PBEsol predicts that the (110) facet of rock-salt BaTe (d<sub>slab</sub> = 14.7 Å) has a VBM depth below vacuum of 3.98 eV. When BaTe (cubic, Fm-3m) is measured, the ionisation energy is 4.8 eV (298 K, photoelectric threshold).
LAK predicts that the (11-20) facet of CsRbClI (R3m) (d<sub>slab</sub> = 5.1 Å) has a VBM depth below vacuum of 5.59 eV.
PBEsol gives a sheet of WSeTe (remark: doubtful) a VBM depth below vacuum of 5.33 eV.
PBE+D3(BJ) predicts that the (11-20) surface of In2PSb (R3m) (4.4 Å film) has a VBM depth below vacuum of 5.06 eV.
HSEsol gives the (11-20) surface of Pb3Sn2S2Se3 (R-3m) (8.6 Å film) a VBM depth below vacuum of 5.04 eV.
LDA gives the (110) facet of chalcopyrite MgSiAs<sub>2</sub> (d<sub>slab</sub> = 10.5 Å) a VBM depth below vacuum of 5.37 eV.
revTPSS gives the (11-20) facet of ordered PbSe<sub>0.5</sub>Te<sub>0.5</sub> (R-3m) (d<sub>slab</sub> = 4.4 Å) a VBM depth below vacuum of 4.76 eV.
PBEsol gives ordered PbTe0.25S0.25Se0.5(110) (P4mm) (6.1 Å thin film) a VBM depth below vacuum of 4.38 eV.
r2SCAN+rVV10 predicts that a sheet of 2H-WS2 (P63/mmc) (2 layers) has a VBM depth below vacuum of 5.55 eV. Measurements on WS2 (R3m) find an ionisation energy of 5.74 eV (film, 1 layer).
WC predicts that the (10-10) facet of hexagonal LiIO<sub>3</sub> (d<sub>slab</sub> = 18.7 Å) has a VBM depth below vacuum of 6.45 eV.
r2SCAN+rVV10 predicts that a freestanding sheet of TiSnSe<sub>4</sub> (P2<sub>1</sub>/m) (1-layer-thick film) has a VBM depth below vacuum of 5.81 eV.
PBE gives the (100) facet of ZrO<sub>2</sub> (P4<sub>2</sub>/nmc) (d<sub>slab</sub> = 9.0 Å) a VBM depth below vacuum of 5.09 eV.
LDA predicts that a freestanding sheet of BiSb<sub>3</sub>Se<sub>3</sub>Te<sub>3</sub> (Cm) (2 monolayers) has a VBM depth below vacuum of 5.07 eV.
r2SCAN+rVV10 gives a sheet of Bi2SSe2 (R-3m) (1 layer) a VBM depth below vacuum of 6.25 eV.
r²SCAN gives the (010) facet of GeSi<sub>2</sub>N<sub>4</sub> (P2<sub>1</sub>/m) (d<sub>slab</sub> = 4.4 Å) a VBM depth below vacuum of 6.12 eV.
PBE+D3 predicts that a freestanding sheet of Tl<sub>2</sub>O (R-3m) (1-layer-thick film) has a VBM depth below vacuum of 4.74 eV.
revPBE gives the (010) surface of Ti2SiTe6 (C2/m) (3.6 Å film) a VBM depth below vacuum of 4.91 eV.
PBE+D3(BJ) predicts that a freestanding sheet of rhombohedral Bi<sub>2</sub>Se<sub>3</sub> (R-3m) (2 monolayers) has a VBM depth below vacuum of 5.55 eV.
PBE predicts that the (001) facet of Sc<sub>2</sub>AlN<sub>3</sub> (Immm) (d<sub>slab</sub> = 18.3 Å) has a VBM depth below vacuum of 3.32 eV.
PBE0@PBE predicts that a freestanding sheet of monoclinic InSe (C2/m) (1-layer-thick film) has a VBM depth below vacuum of 6.14 eV.
HSE06@PBE gives the (001) facet of α-cristobalite SiO<sub>2</sub> (P4<sub>1</sub>2<sub>1</sub>2) (d<sub>slab</sub> = 5.1 Å) a VBM depth below vacuum of 9.04 eV. In experiments on SiO2 (amorphous), the ionisation energy is 9.4 eV.
PBE+D3(BJ) gives the (100) facet of GaIn<sub>2</sub>NAs<sub>2</sub> (I-4m2) (d<sub>slab</sub> = 4.0 Å) a VBM depth below vacuum of 4.54 eV.
rev-vdW-DF2 gives a freestanding sheet of Sb<sub>3</sub>GaSeS<sub>3</sub>Te<sub>2</sub> (Cm) (2 monolayers) (remark: doubtful) a VBM depth below vacuum of 5.82 eV.
HSE06 gives the (110) facet of ordered Sb<sub>2</sub>Se<sub>1.5</sub>Te<sub>1.5</sub> (P-1) (d<sub>slab</sub> = 7.0 Å) a VBM depth below vacuum of 5.30 eV.